Calculated properties

| compound | symmetry | case | theory | remark | result | experiment |
|---|---|---|---|---|---|---|
| AgGdO2 | #194 | - | SevenNet-l3i5 (machine-learned potential) | - | stiffness matrix element C44 9.75 GPa; VRH Poisson's ratio 0.381 | - |
| ζ′-SnAu5 | - | +1.5% shear strain between [0001] and [1-100] | r2SCAN | - | mean nearest-neighbor separation 2.924 angstrom; min. Sn–1NN distance 2.954 angstrom; d_max from Sn to its first coordination shell 2.991 angstrom | - |
| In2PdF5 | #123 | - | r2SCAN | - | n(193 nm) 1.046; imaginary part of the refractive index at 193 nm 1.284 | - |
| ordered MgCd0.25Hg0.75LaIn | #215 | on the lattice of Mg4La4Zn3CdIn4 | HSE06 | doubtful: differences from other cells or methods may come from unequal k-meshes, smearings or other settings | G_VRH 16.40 GPa; VRH-averaged elastic modulus E 45.21 GPa; stiffness matrix element C11 76.60 GPa; stiffness matrix element C12 54.30 GPa; stiffness matrix element C44 21.25 GPa | - |
| ordered Cd2Ge0.5Si0.5O4 | #10 | - | PBEsol | - | m_e* 0.17 m_0 | - |
| Ga2Y6O | #225 | - | MACE-MPA-0 (machine-learned potential) | - | bulk modulus B_0 63 GPa | - |
| yttrium orthotantalate | #36 | +3% uniaxial strain along [001] | r2SCAN | - | calculated minimum direct energy gap 4.257 eV | unstrained YTaO4 (C2/c): band gap = 5.0 eV (transmittance) |
| neptunium disilicide | #15 | +1% biaxial strain in the (010) plane | PBEsol | - | total magnetic moment per atom 0.00 μ_B/atom | - |